Computed values

We ran GGA-PBE on Co (Fm-3m) (spins ferromagnetic) and found that its density of states within about 0.4 eV of the Fermi energy is 1.124 states/eV per atom, its spin polarization around the Fermi energy is -62.49 % and its largest single-site spin moment (m_max) is 1.680 Bohr magnetons. Experiment gives Co (cubic close-packed (fcc), nanocrystalline, Fm-3m) an ordered moment of 1.8 μB (film, 21.6 nm, for Co, 300 K, SQUID magnetometry).
When Au3CsSbCl (P3m1, No. 156) is calculated with GGA-PBEsol, the calculated bandgap energy is 0.67 eV.
When MoO3-II (P21/m) is calculated with r²SCAN+rVV10, the calculated E_g^dir is 2.977 eV. In experiments on MoO3 (orthorhombic alpha-MoO3, Pnma), the smallest direct gap is 3.2 eV (nanostructure, diffuse reflectance spectroscopy).
We ran GGA-PBE on Ni16V6GeSi6 (Fm-3m, No. 225) and found that its net magnetization is 0.27 Bohr magnetons per atom.
We ran GGA-PBEsol on SnHfSr2O6 (I4/m, No. 87) (-3% biaxial strain in (001), no Poisson relaxation) and found that its E_strained − E_unstrained is 29.84 meV atom⁻¹ and its mean in-plane normal stress in the tension-positive convention is -12.41 GPa.
We ran GW (G0W0 from PBEsol) on ScTlS2 (P63/mmc, No. 194) (+1% (0001) biaxial strain) and found that its calculated bandgap energy is 1.43 eV. In experiments on unstrained ScTlS2 (P63/mmc), the band gap is 1.51 eV (optical).
When In2TeS (R-3m) is calculated with PET-OMat-S (machine-learned potential), the Voigt–Reuss–Hill shear modulus is 12.73 GPa, the Hill Young's modulus E_H is 35.00 GPa, the elastic stiffness coefficient c11 is 68.74 GPa, the elastic stiffness coefficient c12 is 42.48 GPa, the elastic stiffness coefficient c13 is 36.99 GPa and the elastic stiffness coefficient c33 is 54.29 GPa.
When GaAgOS (P3m1, No. 156) (P = 7.5 GPa) is calculated with GGA-PBEsol, the density of states within about 0.2 eV of the Fermi energy is 0.335 states/eV per atom.
When Ni3Pt5Ge2Si6 (Pm, No. 6) is calculated with PET-OMat-S (machine-learned potential), the lowest ω_opt(Γ) (< 0 if imaginary) is 51.81 cm-1.
When Cd2SeTe (R3m, No. 160) is calculated with PET-OMat-S (machine-learned potential) (remark: without LO-TO splitting), the highest Γ-point phonon frequency is 163 cm-1.
We ran GGA-PBE on Al2LuYO6 (I-42m, No. 121) (P = 20 GPa) and found that its unit cell dimension a is 5.053 Å, its c-axis length is 7.290 Å, its density is 7.384 g/cm^3, its avg. NN distance r_NN is 1.918 Å, its d_min(Al–first shell) is 1.822 Å and its distance from aluminum to the furthest atom in its first coordination sphere is 1.841 Å.
When GaScO3 (R3c, No. 161) (+2% biaxial strain in (0001), no Poisson relaxation) is calculated with GGA-PBE, the calculated bandgap energy is 3.14 eV.